DFT results

rock-salt NSc by PW91 (remark: doubtful: it includes the strain energy of another functional's geometry) => E_form -2.22 eV per atom [experiment: formation enthalpy -284.5 kJ/mol (single crystal, 298 K)]
Sc2InGaO6 (R3) by PBE => theoretical energy gap 3.13 eV
ClNZr (R-3m) by PBE+D3(BJ) => volume per atom 17.2 Å3/atom [experiment: volume 17.29 Å³/atom (diffraction)]
CdHgSeTe (P3m1), (11-20) surface, 4.5 Å film by PBEsol+D3(BJ) => theoretical energy gap 2.09 eV
BN (F-43m), C substituting for N, 1 in 27 by r2SCAN+D4 (remark: doubtful: it includes the strain energy of another functional's geometry) => substitution energy E_sub 4.82 eV
BFe(001) (Cmcm), 8.9 Å film by PBEsol => density of states within about 0.2 eV of the Fermi energy 0.794 states/eV per atom, spin polarization near E_F -55.49 %, maximum site-projected spin moment 1.694 μ_B
Hf3Zr(11-20) (P-6m2), 9.6 Å film by PBE => work function φ 3.19 eV
H4K2Na2S3Se (Cm) by PBE => effective mass of electrons 0.36 m_0
GeS2Se2Sn (C2/m) by PET-MAD-S 1.6+D3(BJ) (machine-learned potential) => volume per atom 23.2 Å3/atom
Zr2Al (I4/mcm) by PBE => density of states within about 0.2 eV of the Fermi energy 1.141 states/eV per atom
wurtzite HgTe(11-20), 4.6 Å film by PBEsol => ionization potential 5.19 eV [experiment: HgTe (F-43m): ionisation energy 5.5 eV (photoelectric threshold)]
MoNbSe4 (Pmma), ultrathin sheet, 2 layers by r2SCAN+D3(BJ)-ATM => cleavage energy E_cl 0.36 J m⁻²
hexagonal NbSi2 by WC => density of states within about 0.4 eV of the Fermi energy 0.323 states/eV per atom
MgCd2Zn3Se6 (P31m) by PET-OMat-S (machine-learned potential) => volume per atom 26.2 Å3/atom
4Ha-NbSe2, ultrathin sheet, 4 layers by r²SCAN => density of states within about 0.2 eV of the Fermi energy 0.892 states/eV per atom
B2 AlIr (Pm-3m), neutral Al vacancy (VAl), 64-atom cell, Al-rich by r²SCAN => defect formation enthalpy ΔH_f 1.51 eV
O8TaTiV2 (Pm) by r²SCAN => average bond length from V to its 6 closest atoms 1.973 Å
TaNb4N5 (P-6m2), neutral N vacancy (site 2 of 3), 40-atom cell, from the pure elements by PBEsol => defect formation enthalpy ΔH_f 4.78 eV
In3GaAlAs5 (R3m) by MACE-MPA-0 (machine-learned potential) => K_0 55 GPa
BrCl5Pb3, ultrathin sheet by PBEsol (remark: doubtful: it includes the strain energy of another functional's geometry) => alloy formation energy referenced to the corresponding PbBr2 and PbCl2 sheets 0.356 meV/atom
Be4NiSi (F-43m), neutral Be-on-Si antisite, 24-atom cell by PBEsol (remark: doubtful: the average over energy may be far from the value at the Fermi level itself, and can even change the other way) => density of states within about 0.4 eV of the Fermi energy 0.232 states/eV per atom
SSeSi (P3m1), ultrathin sheet, 5 layers by r2SCAN+rVV10 (remark: doubtful) => electron affinity (EA) 6.17 eV
BiSb3Sn2Te8 (Pm) by rev-vdW-DF2 => volume per atom 33.1 Å3/atom
Ba4SnPbO8 (P2/m) by PBE => aggregate compressional wave velocity V_P 4.372 km/s, transverse acoustic velocity v_T in polycrystalline form 2.221 km/s, Debye temperature from elastic constants 283.5 K